Computed values

r²SCAN+U gives NiHgF6 (R-3) a mean atomic volume of 13 Å3/atom.
HSE06+D3 predicts that chromium vanadate (Cc) has a mean atomic volume of 10 Å3/atom. As measured, CrVO4 (Cmcm) has a volume of 11.38 Å³/atom (diffraction).
r²SCAN+rVV10 predicts that NiCs2I4 (P4/mmm) has a mean atomic volume of 48 Å3/atom.
HSE06 gives calcium tantalum oxynitride (I212121) a mean atomic volume of 12 Å3/atom.
r²SCAN+U gives molybdenum trifluoride (Pm-3m) a mean atomic volume of 17 Å3/atom. In experiments on it, the volume is 14.81 Å³/atom (diffraction).
r²SCAN predicts that NiCuCs3O5 (C2/m) has a mean atomic volume of 23 Å3/atom.
r²SCAN predicts that V3B (Pm-3n) has a mean atomic volume of 11 Å3/atom.
r²SCAN+rVV10 predicts that BiLiO2 (Ibam) has a mean atomic volume of 14 Å3/atom. Experiment gives it a volume of 14.51 Å³/atom (diffraction).
PBE gives Ta3FeO2 (Cmcm) (no spin) a mean atomic volume of 12 Å3/atom.
r²SCAN+rVV10 gives HgK2I4 (P21) a mean atomic volume of 41 Å3/atom. Measurements on HgK2I4 (P31c) find a volume of 63.02 Å³/atom (diffraction).
PBE gives nickel disulfide (Pbca) a mean atomic volume of 19 Å3/atom. Measurements on NiS2 (Pa-3) find a volume of 15.24 Å³/atom (135 K, diffraction).
HSE06 gives Cd3NaSeI5 (Cm) a mean atomic volume of 44 Å3/atom.
HSE06 gives Ta2Hf3O11 (P21/c) a mean atomic volume of 10 Å3/atom.
r²SCAN predicts that B2 RhMg has a mean atomic volume of 15 Å3/atom. As measured, it has a volume of 14.88 Å³/atom (diffraction).
r²SCAN predicts that V7NaO8 (Fmm2) has a mean atomic volume of 10 Å3/atom.
r²SCAN+rVV10 gives Zn(OH)2·H2O (P21) a mean atomic volume of 7 Å3/atom.